First-principles data

| formula | symmetry | system | functional | remark | result | measured |
|---|---|---|---|---|---|---|
| TiRuNi$_{2}$Si$_{8}$ | P2/m, #10 | at 2 GPa | r2SCAN | - | cell volume per atom 14 Å^3/atom | - |
| Cd$_{2}$SSe | R$\bar{3}$m, #166 | - | PBE+D3(BJ) | doubtful | density of states within about 0.2 eV of the Fermi energy 0.110 states/eV per atom | - |
| CaPbO$_{3}$ | I4/mcm, #140 | - | MACE-MPA-0 (machine-learned potential) | - | formation energy -1.8 eV/atom | - |
| MgCd$_{3}$O$_{4}$ | Pm, #6 | - | PBEsol | - | cell volume per atom 15 Å^3/atom | - |
| In$_{6}$P$_{5}$As | Cm, #8 | +2% uniaxial strain along [001] | GFN1-xTB (tight binding) | - | cell volume per atom 27 Å^3/atom | - |
| Al$_{5}$PAs$_{4}$ | I$\bar{4}$, #82 | -3% biaxial strain in the (001) plane | PET-OMat-S+D3(BJ) (machine-learned potential) | - | cell volume per atom 22 Å^3/atom | - |
| MoPt | P4/mmm | on the lattice of CoPt | r2SCAN | - | softest optical mode frequency at q = 0 (negative if unstable) 194.0 cm^-1 | - |
| hexagonal FeTe | - | - | PBE+D2 | - | density of states within about 0.2 eV of the Fermi energy 0.983 states/eV per atom; spin polarization ratio near the Fermi energy -35.76 %; maximum site-projected spin moment 1.987 Bohr magnetons | FeTe (P4/nmm): ordered moment 2 μB (for Fe, approximate, slightly off-stoichiometric) |
| AlCu | Pm-3m | - | PBEsol | - | cell volume per atom 13 Å^3/atom | AlCu (C2/m): volume 14.03 Å³/atom (diffraction) |
| In$_{2}$GaAlSe$_{6}$ | R3, #146 | - | PBE | - | cell volume per atom 24 Å^3/atom | - |
| wurtzite MgTe | P63mc | +0.5% biaxial strain in the (0001) plane | r2SCAN | - | hole effective mass (harmonic mean over directions) 0.510 mₑ; strain energy per atom 0.331 meV/atom; mean biaxial stress (tension positive) 0.336 GPa | - |
| LuNbO4 | I41/amd | - | PBEsol | - | cell volume per atom 14 Å^3/atom | - |
| RuV$_{2}$WO$_{10}$ | Pmn2$_{1}$, #31 | +1% biaxial strain in the (001) plane | r2SCAN | doubtful: the average over energy may be far from the value at the Fermi level itself, and can even change the other way | density of states within about 0.4 eV of the Fermi energy 0.226 states/eV per atom | - |
| In2SiGeO7 | Cm | - | GLLB-SC | - | calculated energy band gap 4.9 eV | - |
| Cu$_{3}$ISn$_{2}$N | R3m, #160 | - | PBEsol | - | formation energy 0.3 eV/atom | - |
| Ag$_{5}$InSn$_{2}$ | Pmm2, #25 | at 2 GPa | PBE | - | density of states within about 0.2 eV of the Fermi energy 0.282 states/eV per atom | - |